DFT results

GGA-PBEsol gives GaAl2N3 [Imm2] (with the lattice vectors of ScAl2N3) a theoretical smallest direct gap of 2.563 eV. In experiments on GaAl2N3 (alloy, P63mc), the band gap is 4.87 eV (film, optical transmittance and reflectance).

DD-r²SCANH gives CNH6F [R3m] ((0001) in-plane biaxial strain of +0.5%) a theoretical smallest direct gap of 11.78 eV.

HSE predicts that WMo3S6Te2 [P3m1] (+2.4% biaxial strain in the (0001) plane, other dimensions held) has a theoretical smallest direct gap of 1.346 eV.

r²SCAN predicts that famatinite InGa3As4 has a theoretical smallest direct gap of 0.633 eV. Measurements on In0.25Ga0.75As (alloy, F-43m) find a band gap of 1.18 eV (film, strained on GaAs, optical measurement).

BLYP gives RbNaCaH4 [I4mm] a theoretical smallest direct gap of 3.281 eV.

LDA predicts that AgTl2AlF6 [Fm-3m] has a theoretical smallest direct gap of 2.937 eV.

CAM-B3LYP predicts that HgZn4SSe4 [R3m] (+1% biaxial strain in the (10-10) plane, other dimensions held) has a theoretical smallest direct gap of 3.529 eV, an energy relative to the unstrained structure of 2.222 meV per atom and a mean in-plane normal stress in the tension-positive convention of 1.468 GPa.

HSE gives Mg4STe3 [Amm2] a theoretical smallest direct gap of 2.492 eV.

DD-PBE0 predicts that Ga2Al2Te3S3 [Cm] has a theoretical smallest direct gap of 1.719 eV.

HSE gives Ge2BiNbO6 [R3] a theoretical smallest direct gap of 3.062 eV.

LAK predicts that SnGe2Si5 [P-42m] ([001] axis strained uniaxially by +2%) has a theoretical smallest direct gap of 0.779 eV.

LDA gives LiIn2PS2 [I-4m2] a theoretical smallest direct gap of 0.996 eV.